Simulation summary

At the r²SCAN+D3(BJ) level, gamma-InSe (remark: without LO-TO splitting) shows a top optical phonon of 229 cm-1. Experiment gives it a highest zone-centre phonon of 227 cm⁻¹ (gamma (layered), Raman).
According to MACE-MPA-0 (machine-learned potential), NbSi4C5 (P3m1, trigonal) (remark: without LO-TO splitting) has a top optical phonon of 833 cm-1.
According to PET-MAD-S 1.6 (machine-learned potential), Zn2Hg4Se5Te (P3m1) (remark: without LO-TO splitting) has a top optical phonon of 219 cm-1.
According to SevenNet-l3i5 (machine-learned potential), Heusler TiRu2Sn (Fm-3m) (remark: without LO-TO splitting) has a top optical phonon of 207 cm-1.
According to MACE-MPA-0 (machine-learned potential), Ba2Cu3S5 (Cmmm) (remark: without LO-TO splitting) has a top optical phonon of 338 cm-1.
According to PET-OMat-S+D3(BJ) (machine-learned potential), Ga4BAs5 (I-4m2, tetragonal) (remark: without LO-TO splitting) has a top optical phonon of 557 cm-1.
According to PBEsol, Ga3B2P5 (R3m, rhombohedral) (remark: without LO-TO splitting) has a top optical phonon of 750 cm-1.
At the PBEsol level, Ta2Pd (I4/mcm, tetragonal) (remark: without LO-TO splitting) shows a top optical phonon of 338 cm-1.